Calculated properties

Task: estimate the BLYP result for Ga4NPAs2 (I-4) (-1% biaxial strain in the (001) plane).
Answer: energy difference ΔE with respect to the unstrained lattice 1.563 meV/atom and avg. in-plane stress (+ = tension) -1.234 GPa

Task: estimate the r2SCAN+D4 result for ordered In0.75Ga0.25Se (P3m1) (+2% (0001) biaxial strain).
Answer: hole effective mass mh* harmonically averaged over directions 0.131 m0

Task: estimate the rev-vdW-DF2 result for 2H-tungsten ditelluride.
Answer: effective mass of electrons 0.42 m0

Q: What does MACE-MPA-0 (machine-learned potential) give for MgCu3O4 (magnesium copper oxide) (P3m1)?
A: The bulk modulus K is 127 GPa.

Task: estimate the PBEsol result for Co3Pt2Pd (P4/mmm) (+1.6% uniaxial strain along [110]).
Answer: mean transverse normal strain -0.559 %

Task: estimate the MACE-MPA-0 (machine-learned potential) result for Ta3Al3C5 (tantalum aluminum carbide) (P63/mmc) (+1% strain along [1-100], no Poisson relaxation).
Answer: energy difference ΔE with respect to the unstrained lattice 1.662 meV/atom and uniaxial stress (tension positive) 4.682 GPa

Task: estimate the SevenNet-l3i5 (machine-learned potential) result for M'-lutetium tantalate (+1% strain applied along the [010] axis).
Answer: energy difference ΔE with respect to the unstrained lattice 0.349 meV/atom and uniaxial stress (tension positive) 0.927 GPa

Experiment gives NaF (Fm-3m) a formation enthalpy of -571 kJ/mol (298 K).
Task: estimate the PBEsol result for sodium fluoride (NaF) (P63/mmc).
Answer: formation energy per atom -2.65 eV/atom

Q: What does SevenNet-0 (machine-learned potential) give for ordered Ge1.5Si1.5N4 (R-3m) (+1% (0001) biaxial strain)?
A: The energy difference ΔE with respect to the unstrained lattice is 3.737 meV/atom and the avg. in-plane stress (+ = tension) is 6.128 GPa.

Task: estimate the revPBE result for CrNbS4 (chromium niobium sulfide) (Cmmm) (magnetic ordering: ferromagnetic).
Answer: V/N 19.7 Å^3/atom

Q: What does r2SCAN+rVV10 give for a sheet of Hf2ZrS2Se4 (remark: doubtful)?
A: The E_vac − E_CBM is 5.00 eV.

Task: estimate the PBE result for intermetallic Mg3Ru2 (P4132) (-1% (001) biaxial strain).
Answer: D_calc 5.494 g/cm^3, average nearest-neighbor distance 2.692 Å, min. Ru–1NN distance 2.529 Å, longest Ru–X distance (X = first-shell neighbor) 2.976 Å and strain perpendicular to the (001) plane 1.027 %

Task: estimate the LDA result for HfSnO4 (hafnium tin oxide) (Pmmm) (using the HfTiO4 cell parameters).
Answer: hole effective mass mh* harmonically averaged over directions 1.552 m0

Measurements on unstrained Ti6BSi2 (P-62m) find a = 6.801, c = 3.338 Å (diffraction).
Task: estimate the PBEsol result for Ti6BSi2 (P-62m) (+0.8% (0001) biaxial strain).
Answer: lattice parameter a 6.781 Å, c 3.257 Å, D_calc 4.535 g/cm^3, average nearest-neighbor distance 2.486 Å, min. B–1NN distance 2.298 Å and longest B–X distance (X = first-shell neighbor) 2.298 Å

Q: What does PBEsol give for MgMn3Se4 (magnesium manganese selenide) (P-4m2)?
A: The magnetization M is 0.00 μB per atom.

Q: What does PBEsol give for Co2Ni3Si10 (Immm) (+1% biaxial strain in the (001) plane)?
A: The lattice parameter a is 3.815 Å, the unit-cell edge length b is 5.389 Å, the c is 18.76 Å, the D_calc is 4.950 g/cm^3, the average nearest-neighbor distance is 2.293 Å and the min. Ni–1NN distance is 2.304 Å.

Task: estimate the PBEsol result for Ga4PAs2Sb (Cm) (using the In4PAs2Sb cell parameters).
Answer: lowest q = 0 optical phonon frequency ν_opt (minus sign if imaginary) 59.47 cm⁻¹

Q: What does HSE06 give for ordered SnS0.5Se0.5 (Pmn21) (+3% (010) biaxial strain)?
A: The theoretical lowest direct band-gap energy E_dir is 1.495 eV.

Q: What does r²SCAN give for ordered Hf0.25Zr0.75O2 (C222) (+2.25% (001) biaxial strain)?
A: The theoretical lowest direct band-gap energy E_dir is 4.630 eV.

Q: What does PBEsol give for α-sodium cobalt oxide?
A: The theoretical lowest direct band-gap energy E_dir is 0.924 eV.

Q: What does LDA give for Hf5C3Al2 (C2/m) (at 3 GPa)?
A: The lattice parameter a is 5.565 Å, the unit-cell edge length b is 3.213 Å, the c is 16.75 Å, the D_calc is 10.96 g/cm^3, the average nearest-neighbor distance is 2.360 Å and the average distance from the Al site to its 6 nearest neighbors is 2.943 Å.

Q: What does PBE+D3(BJ) give for Sn2W2S7Se (Pm)?
A: The DOS within ~0.4 eV of EF is 0.342 states/eV per atom.

Task: estimate the PBEsol result for Nb6AlSiC4 (P-6m2) (+4.5% shear strain between [11-20] and [1-100]).
Answer: DOS within ~0.4 eV of EF 0.369 states/eV per atom, energy difference ΔE with respect to the unstrained lattice 10.41 meV/atom and shear component of the stress tensor 5.626 GPa

Q: What does PBE+U give for Lu3Al5VO14 (lutetium aluminum vanadium oxide) (P321)?
A: The lattice parameter a is 7.778 Å and the c is 4.924 Å.

In the lab, Te (P3221) shows a volume of 33.99 Å³/atom (diffraction).
Q: What does PBE+D3(BJ) give for trigonal tellurium (P3221)?
A: The V/N is 32.0 Å^3/atom.

Q: What does revTPSS give for cubic perovskite SrNbO3 (Pm-3m) (+2% uniaxial strain along [001], other dimensions held) (remark: doubtful)?
A: The DOS within ~0.2 eV of EF is 0.241 states/eV per atom.

Q: What does GFN1-xTB (tight binding) give for Mo3ReS8 (molybdenum rhenium sulfide) (Pmm2) (-1.5% (010) biaxial strain) (remark: doubtful: it relaxed to a cell whose proportions differ from the given one's by over 8%)?
A: The V/N is 17.3 Å^3/atom.

Q: What does LDA give for ordered Zn0.25Mg0.75 (P63/mmc) (using the ZnPb3 cell parameters)?
A: The theoretical electronic band gap is 0.00 eV.

Task: estimate the PET-OMat-S (machine-learned potential) result for a sheet of MoTe2 (+4% biaxial strain in its plane) (remark: without LO-TO splitting).
Answer: ω_max(Γ) 277 cm⁻¹

Task: estimate the SevenNet-0 (machine-learned potential) result for GaAl2BSb4 (P3m1).
Answer: formation energy per atom 0.09 eV/atom

Q: What does HSE06 give for NaBiTe2 (sodium bismuth telluride) (Fdd2)?
A: The theoretical electronic band gap is 1.29 eV.

Task: estimate the SevenNet-0 (machine-learned potential) result for galena (PbS) (Fm-3m).
Answer: Γ-point frequency of the computational cell's topmost phonon branch 232.9 cm⁻¹